Computed values

Compound	Symmetry	System	Method	Remark	Result	experimental value
Ti-Ag-Li-Cu compound Ti4Ag2LiCu	P4mm, #99	superlattice with 1/1 periodicity	DFT (PBE)	-	electronic density of states near the Fermi level (within about 0.4 eV) 0.611 states/eV per atom	-
GaS (gallium sulfide)	-	2D form, double layer, 180° relative rotation, S facing a hollow of the other layer	DFT-LDA	-	calculated E_g^dir 1.913 eV	-
Ti-Nb-Ru-Al compound TiNbRu2Al4	P-4m2, #115	-	DFT (PBEsol)	-	mean atomic volume 14.7 Å³/atom	-
Sn2Ge2SSe3	Pm, #6	superlattice with 2/2 periodicity	GW (G₀W₀@PBE)	-	calculated band gap 0.80 eV	-
Zn2PI	-	2D form, bilayer, one layer rotated by 180°, I directly above I	PBE+D3	doubtful	CBM depth below vacuum 3.73 eV	-
InGa3As2P2	Pm	2 + 2 superlattice	PBE+D4	-	calculated band gap 0.66 eV	-
ZrTiCl8	P2	1 + 1 superlattice	MACE-MPA-0+D3(BJ) (machine-learned potential)	-	compression modulus 15 GPa	-
Ti2Te2P	-	sheet	SCAN	-	work function 5.01 eV	-
TiHfSiGe	Pmmm, #47	superlattice with 1/1 periodicity	vdW-DF2	doubtful: it relaxed to a cell whose proportions differ from the given one's by over 8%	formation enthalpy -0.21 eV/atom	-
Mg-In-Nb compound MgInNb6	Pm-3, #200	superlattice with 1/1 periodicity	PET-MAD-S 1.6 (machine-learned potential)	-	mean atomic volume 18.8 Å³/atom	-
PtTe (platinum telluride)	-	2D form, bilayer, parallel stacking, Te over Pt	r2SCAN meta-GGA	-	work function 4.77 eV	-
face-centered cubic Pb	-	-	DFT (PBEsol)	doubtful	electronic density of states near the Fermi level (within about 0.4 eV) 0.504 states/eV per atom	-
Ta2Cs2Se3S3	P3m1, #156	superlattice with 2/2 periodicity	DFT (PBEsol)	-	formation enthalpy -1.07 eV/atom	-
BiSnSbS4	-	2D form	rev-vdW-DF2	-	formation enthalpy -0.42 eV/atom	-
BaSrTi2O6 (barium strontium titanium oxide)	P4/mmm, #123	superlattice with 1/1 periodicity	HSE03	-	calculated band gap 3.01 eV	Ba0.5Sr0.5TiO3 (alloy, Pm-3m): optical gap = 3.96 eV (film)
SrSeO3	P21/m, #11	-	revPBE+D3(BJ)	doubtful	m_e* 1.24 m_e	-
Ni	-	-	RPBE	-	mean atomic volume 11.2 Å³/atom	volume = 10.94 Å³/atom (293 K, diffraction)
HfZrSeTe3	P3m1	1 + 1 superlattice	r2SCAN meta-GGA	doubtful: it includes the strain energy of another functional's geometry	formation enthalpy -1.13 eV/atom	-
CoPd3S2Te2	P3m1, #156	-	DFT (PBE)	-	density ρ 7.873 g cm⁻³; average nearest-neighbour interatomic distance 2.583 Å; unit-cell parameter a 3.854 Å; lattice constant c 11.44 Å; mean S–neighbor distance (6 nearest neighbors) 2.621 Å	-
WMoS3Se	P3m1, #156	superlattice with 1/1 periodicity	PBE+D3(BJ)	-	mean atomic volume 17.9 Å³/atom	-
Bi2SeTe2	-	2D form, two monolayers stacked with a 180° twist, tellurium above selenium	vdW-DF-cx	doubtful	CBM depth below vacuum 4.51 eV	-
2H-Au	-	-	EAM (force field)	-	mean atomic volume 17.0 Å³/atom	volume = 17.77 Å³/atom (diffraction)
HfNb2CN2	I4/mmm, #139	-	PET-OMat-S (machine-learned potential)	-	formation enthalpy -1.02 eV/atom	-
Be4IBr6Cl	Pm	2 + 2 superlattice	r2SCAN+D3(BJ)	-	density ρ 3.455 g cm⁻³; average nearest-neighbour interatomic distance 2.168 Å; unit-cell parameter a 5.590 Å; b-axis length 5.536 Å; lattice constant c 21.05 Å; cell angle beta (conventional cell) 90.39 degrees	-
TiVGe2	Immm	-	DFT (PBEsol)	-	electronic density of states near the Fermi level (within about 0.4 eV) 0.646 states/eV per atom	-
WRu2Co	P-6m2	-	DFT-LDA	-	formation enthalpy 0.16 eV/atom	-
TiW2	Fmmm	-	vdW-DF-cx	-	electronic density of states near the Fermi level (within about 0.4 eV) 0.940 states/eV per atom	-
PdPtGe2 (palladium platinum germanide)	Pmc21, #26	superlattice with 1/1 periodicity	DFT (PBE)	-	mean atomic volume 16.7 Å³/atom	-
GaTe (gallium telluride)	-	2D form, two monolayers stacked with a 180° twist, tellurium above gallium	PBE0@PBE	-	ionisation energy 5.51 eV	-
Pt3Sb (platinum antimonide)	I4/mmm, #139	-	DFT (PBE)	-	formation enthalpy -0.19 eV/atom	-
YLaH2O4	Pm, #6	superlattice with 1/1 periodicity	MACE-MPA-0 (machine-learned potential)	-	formation enthalpy -2.77 eV/atom	-
GaInAsP	Pmm2, #25	-	DFT (PBEsol)	-	density ρ 5.034 g cm⁻³; average nearest-neighbour interatomic distance 2.450 Å; unit-cell parameter a 4.052 Å; b-axis length 4.080 Å; lattice constant c 5.796 Å; mean Ga–neighbor distance (4 nearest neighbors) 2.430 Å	-